DFT-HSE06 run on ordered Sc0.25In0.25Ga0.5N [R-3m, no. 166], (0001) biaxial strain, ε = +2.4% (remark: doubtful: the step to a band edge, which was taken from another method's bands, may not hold here) finished: calculated band gap = 2.46 eV
DFT-r2SCAN run on B4P2AsSb [Amm2, no. 38] finished: lowest optical phonon at the zone centre (negative if imaginary) = 120.3 cm⁻¹, mean lattice thermal conductivity at 300 K = 187.3 W/(m K), mean lattice thermal conductivity at 300 K with a single isotope of each element = 219.0 W/(m K)
PET-OMAD-S (machine-learned potential) run on Sc3InO [Pm-3m, no. 221] finished: shear modulus (Hill average) = 60.30 GPa, Young's modulus (Hill average) = 150.7 GPa, elastic constant C11 = 175.4 GPa, elastic constant C12 = 62.94 GPa, elastic constant C44 = 63.18 GPa, Poisson's ratio (Hill average) = 0.250
BEEF-vdW run on Y4AsP2Se [P2/m, no. 10], (001) biaxial strain, ε = +1.5% finished: density of states within about 0.2 eV of the Fermi level = 0.232 states/eV per atom, energy relative to the unstrained cell = 4.842 meV/atom, mean in-plane stress, positive in tension = 2.179 GPa
r²SCAN+rVV10 run on Ni3Si [Pm-3m] finished: volume = 10.3 Å³/atom
DFT-r2SCAN run on BaGeTe2 [R-3m] (remark: doubtful) finished: hole mass (harmonic mean over directions) = 0.541 m_e
DFT-r2SCAN run on Ba2Cu [I4/mmm, no. 139], with the lattice vectors of Ba2Ag finished: lowest optical phonon at the zone centre (negative if imaginary) = 42.37 cm⁻¹
DFT-PBEsol run on MgZnCd5O7 [Cm] finished: calculated band gap = 0.00 eV
DFT-r2SCAN run on LaY2LuO6 [P3m1, no. 156], (0001) biaxial strain, ε = -0.5% finished: energy relative to the unstrained cell = 0.597 meV/atom, mean in-plane stress, positive in tension = -1.375 GPa
DFT (LDA) run on Fe6CoNi3 [Amm2, no. 38] finished: density of states within about 0.4 eV of the Fermi level = 1.345 states/eV per atom, spin polarisation near the Fermi level = 13.37 %, largest spin moment on one atom = 2.238 μB
DFT (LDA) run on Al2CS [I-42d] (remark: doubtful) finished: hole mass (harmonic mean over directions) = 0.492 m_e
DFT-r2SCAN run on ordered Si0.875Ge0.125 [I-42m, no. 121] (remark: without LO-TO splitting) finished: top optical phonon = 510 cm-1
DFT-PBEsol run on BaTiTa2O8 [P-3m1, no. 164] finished: lowest optical phonon at the zone centre (negative if imaginary) = -39.66 cm⁻¹, mean electronic relative permittivity = 4.062, long-wavelength refractive index (mean over directions) = 2.015, birefringence (extraordinary less ordinary index) = -0.042
DFT-PBEsol run on Li2CaPbBr6 [R3] finished: energy of formation = -1.62 eV/atom
mBEEF run on LuAlWO6 [P312] finished: energy of formation = -3.04 eV/atom
DFT-PBEsol run on TiAl3-type TaPt3 finished: energy of formation = -0.73 eV/atom
r²SCAN+rVV10+SOC run on Pt3Se4TeS [Cm, no. 8] finished: energy of formation = -0.42 eV/atom
DFT-PBEsol run on TiZnSb [P4/nmm, no. 129] finished: elastic constant C33 = 109.1 GPa, elastic constant C44 = 23.96 GPa, Drude plasma energy (mean over directions) = 4.224 eV, Drude plasma energy (in the basal plane) = 4.458 eV, Drude plasma energy (along c) = 3.711 eV, resistivity times mean free path, ρλ (mean over directions) = 10.45 10⁻¹⁶ Ω m²
DFT-r2SCAN run on MgZn4S3Te2 [Imm2], on the lattice of CdZn4S3Te2 (remark: without LO-TO splitting) finished: top optical phonon = 349 cm-1
rev-vdW-DF2 run on boron nitride [Fmm2, no. 42], (010) biaxial strain, ε = +1% (remark: without LO-TO splitting) finished: top optical phonon = 1287 cm-1; vs experiment: unstrained BN (hexagonal, AA' stacking, P63/mmc): highest zone-centre phonon 1366 cm⁻¹ (Raman spectroscopy)
DFT-r2SCAN run on TiAuAl [P-6m2, no. 187] finished: volume = 16.5 Å³/atom
PBEsol+SOC run on MoZnAl2 [I-4m2] finished: calculated band gap = 0.00 eV
TPSS run on Mo3Ru [P4/mmm, no. 123] finished: density of states within about 0.2 eV of the Fermi level = 1.194 states/eV per atom, mean Fermi velocity = 3.437 10⁵ m/s
MACE-MPA-0 (machine-learned potential) run on ordered Rh2Ga0.5Al0.5Sn [Pmmm, no. 47], with the lattice vectors of Co4GaAlSn2 finished: lowest optical phonon at the zone centre (negative if imaginary) = 86.16 cm⁻¹